According to optB88-vdW, Ga4P2AsSb [P3m1] (+2% uniaxial strain along [1-100]) has an energy relative to the unstrained cell of 2.475 meV/atom and a uniaxial stress, positive in tension of 1.776 GPa.
Measurements on Al0.75Ga0.25N (alloy, wurtzite, P63mc) find a band gap of 5.25 eV (film, 300 K, deep-UV photoluminescence). According to GW (G0W0@r2SCAN), GaAl3N4 [P-4m2] (+2% biaxial strain in the (100) plane, other dimensions held) has a computed band gap of 4.55 eV.
Experiment gives RuSi (P213) a band gap of 0.31 eV (activated resistivity). At the DFT (LDA) level, RuSi [R-3m] shows a computed band gap of 0.00 eV.
Measurements on unstrained GaSe (P63/mmc) find a band gap of 2.0 eV. At the HSE06+D3 level, beta-gallium(II) selenide (-1.5% uniaxial strain along [1-100]) shows a computed band gap of 2.05 eV.
According to AM05, Ga$_{2}$AlP$_{2}$Sb [Cm] (-1% biaxial strain in the (100) plane) has an energy relative to the unstrained cell of 2.230 meV/atom and a mean in-plane stress, positive in tension of -1.554 GPa.
At the hybrid DFT (HSE06) level, MnSF [P3m1] (remark: not the ground state) shows a computed band gap of 0.00 eV.
According to HSE12, CuNi$_{3}$N [Pm-3m] (remark: without LO-TO splitting) has a top optical phonon of 330 cm-1.
At the TM level, Zn$_{2}$Pd$_{4}$YCa [P-6m2] shows a computed band gap of 0.00 eV.
According to BEEF-vdW, CuAuSn [P4/nmm] has a density of states within about 0.2 eV of the Fermi level of 0.367 states/eV per atom.
At the DFT (r2SCAN) level, zinc-blende GaSb [F-43m] (+1.2% biaxial strain in the (111) plane) shows a volume of 29.4 Å³/atom.
At the BLYP level, B$_{4}$N$_{3}$As [P3m1] (-1.2% biaxial strain in the (0001) plane) shows a computed band gap of 0.00 eV.
At the DFT (r2SCAN) level, PbGe2Te3 [Cm] shows a bulk modulus of 28 GPa.
According to DFT-PBEsol, GaCoMn [I4mm] has an energy of formation of -0.11 eV/atom.
According to r2SCAN+D3(BJ)-ATM, Cu$_{8}$NbTaTi$_{2}$ [C2/m] has a density of states within about 0.4 eV of the Fermi level of 0.416 states/eV per atom and an energy of mixing from TiNbCu4 and TiTaCu4 in the Immm structure of 0.303 meV/atom.
At the PET-OMAD-S (machine-learned potential) level, ZnNaP [P-6m2] shows a shear modulus (Hill average) of 23.83 GPa, a Young's modulus (Hill average) of 60.51 GPa, an elastic constant C11 of 146.0 GPa, an elastic constant C12 of 51.39 GPa, an elastic constant C13 of 6.92 GPa and an elastic constant C33 of 47.91 GPa.
According to MACE-MPA-0 (machine-learned potential), Zr$_{3}$LuN$_{4}$ [Cmmm] has a bulk modulus of 240 GPa.
According to PET-OMAD-S+D3(BJ) (machine-learned potential), Cd$_{5}$S$_{3}$Te$_{2}$ [I-4m2] (-2.25% uniaxial strain along [001]) has an energy relative to the unstrained cell of 0.736 meV/atom and a uniaxial stress, positive in tension of -0.362 GPa.
According to MS2, Sn$_{8}$Ru$_{3}$Mn [P422] (remark: doubtful: it includes the strain energy of another functional's geometry) has an energy of formation of -0.23 eV/atom.
At the DFT (r2SCAN) level, HgMgSi$_{2}$P$_{4}$ [I-4] shows an energy of formation of -0.33 eV/atom.
At the rVV10 level, PtHf$_{3}$Se$_{8}$ [P-3m1] shows an energy of formation of -1.04 eV/atom.
At the rVV10 level, AgSr$_{2}$LiO$_{4}$ [P4/mmm] shows an elastic constant C13 of 31.29 GPa, an elastic constant C33 of 159.5 GPa, an elastic constant C44 of 35.52 GPa, a Poisson's ratio (Hill average) of 0.283, a longitudinal speed of sound in a polycrystal of 5.404 km/s and a transverse speed of sound in a polycrystal of 2.971 km/s.
At the DFT (LDA) level, GaB3N4 [Pm] (remark: doubtful: it includes the strain energy of another functional's geometry) shows an energy of formation of -1.25 eV/atom.
According to DFT-PBEsol, Mn3Ir [Pm-3m] (remark: without LO-TO splitting) has a top optical phonon of 273 cm-1.
According to DFT (r2SCAN), AlAuBa$_{2}$O$_{4}$ [P4/mmm] has a density of 7.502 g/cm³, a mean distance to the nearest neighbour of 2.165 Å, a lattice constant a of 3.914 Å, a lattice constant c of 8.130 Å and a mean distance from the Al site to its 6 nearest neighbours of 1.987 Å.